{"formula": "CrTiNbN3", "sg": "P3m1", "xc": "PET-OMat-S (machine-learned potential)", "volume per atom [Å³ per atom]": 9.8}
{"formula": "TiMoAl2", "sg": "P3m1", "xc": "DFT-PBEsol", "computed E_gap [eV]": 0.00}
{"formula": "PbCaTi2O6", "sg": "I-42m", "xc": "DFT (LDA)", "formation energy per atom [eV/atom]": -3.12}
{"formula": "RbKRhF6", "sg": "F-43m", "xc": "DFT-r2SCAN", "computed E_gap [eV]": 0.00}
{"formula": "Pd2Ni2SiGe3", "sg": "Pm", "xc": "DFT-PBEsol", "formation energy per atom [eV/atom]": -0.47}
{"formula": "Nb8Ni2SnSi", "sg": "P422", "case": "+1.5% biaxial strain in the (110) plane", "xc": "DFT-PBEsol", "mean density of states in a window of roughly ±0.4 eV centred on E_F [states/eV per atom]": 0.914, "energy relative to the unstrained structure [meV per atom]": 7.174, "⟨σ_∥⟩ (tension positive) [GPa]": 4.819}
{"formula": "EuTlSSe", "sg": "R3m", "case": "with the lattice vectors of YbTlSSe", "xc": "DFT-PBE", "net magnetic moment μ [μB/atom]": 1.56}
{"formula": "ordered In0.5Ga0.5N", "sg": "Cm", "case": "+1.8% shear deformation between [100] and [010]", "xc": "PBE+D3(BJ)", "average electron effective mass [m₀]": 0.06}
{"formula": "Ta2VN3", "sg": "P-6", "case": "under biaxial strain of -2.25% in the (0001) plane", "xc": "DFT-PBE", "computed E_gap [eV]": 0.00}
{"formula": "RuGa", "sg": "Pnma", "expt.": "RuGa (Pm-3m): volume = 13.64 Å³/atom (diffraction)", "xc": "DFT-PBE", "volume per atom [Å³ per atom]": 15.2}
{"formula": "dihafnium nitride", "sg": "P42/mnm", "case": "uniaxial strain ∥ [001]: +3%", "xc": "DFT-PBE", "volume per atom [Å³ per atom]": 15.7}
{"formula": "Si5GeN8", "sg": "Cc", "xc": "HSE06@PBE", "computed E_gap [eV]": 5.65}
{"formula": "CaGaN", "sg": "P4/nmm", "case": "under biaxial strain of -1.6% in the (001) plane", "expt.": "unstrained CaGaN (P4/nmm): volume = 16.05 Å³/atom (diffraction)", "xc": "PET-OMAD-S (machine-learned potential)", "volume per atom [Å³ per atom]": 15.2}
{"formula": "Na4AuCuP2", "sg": "C2/m", "xc": "SevenNet-0 (machine-learned potential)", "wavenumber of the lowest-lying optical phonon at the Brillouin zone centre (negative if imaginary) [1/cm]": 67.73}
{"formula": "2H-WSSe", "case": "under biaxial strain of -1% in the (0001) plane", "xc": "optB88-vdW", "hole effective mass (harmonic mean over directions) [m₀]": 0.857, "energy relative to the unstrained structure [meV per atom]": 3.243, "⟨σ_∥⟩ (tension positive) [GPa]": -2.590}
{"formula": "KPb2SbF2", "sg": "P-6m2", "case": "at 2 GPa", "xc": "DFT-PBEsol", "mean density of states in a window of roughly ±0.2 eV centred on E_F [states/eV per atom]": 0.124}